With r2SCAN+rVV10, we obtain for chalcopyrite GaCuS<sub>2</sub> a lattice thermal conductivity along a at 300 K by the Boltzmann equation in r2SCAN of 12.04 W/(m K), a lattice thermal conductivity along b at 300 K by the Boltzmann equation in r2SCAN of 12.04 W/(m K), a lattice thermal conductivity along c at 300 K by the Boltzmann equation in r2SCAN of 13.53 W/(m K), a free path beyond which half of the heat is carried at 300 K by the Boltzmann equation in r2SCAN of 230.8 nm, a mean lattice thermal conductivity with one isotope of each element at 300 K by the Boltzmann equation in r2SCAN of 12.63 W/(m K) and a share of the heat-carrying phonons' scattering that is by four-phonon collisions at 300 K by the Boltzmann equation in r2SCAN of 14.3 %. Measurements on it find a thermal conductivity of 9.3 W/(m K) (295 K). Calculations on Al<sub>2</sub>Ag<sub>2</sub>TeS<sub>3</sub> (C2) with r²SCAN yield a lattice thermal conductivity along a at 300 K by the Boltzmann equation in r2SCAN of 0.82 W/(m K), a lattice thermal conductivity along b at 300 K by the Boltzmann equation in r2SCAN of 0.74 W/(m K), a lattice thermal conductivity along c at 300 K by the Boltzmann equation in r2SCAN of 0.83 W/(m K), a free path beyond which half of the heat is carried at 300 K by the Boltzmann equation in r2SCAN of 9.6 nm, a mean lattice thermal conductivity with one isotope of each element at 300 K by the Boltzmann equation in r2SCAN of 0.79 W/(m K) and a share of the heat-carrying phonons' scattering that is by four-phonon collisions at 300 K by the Boltzmann equation in r2SCAN of 23.0 %.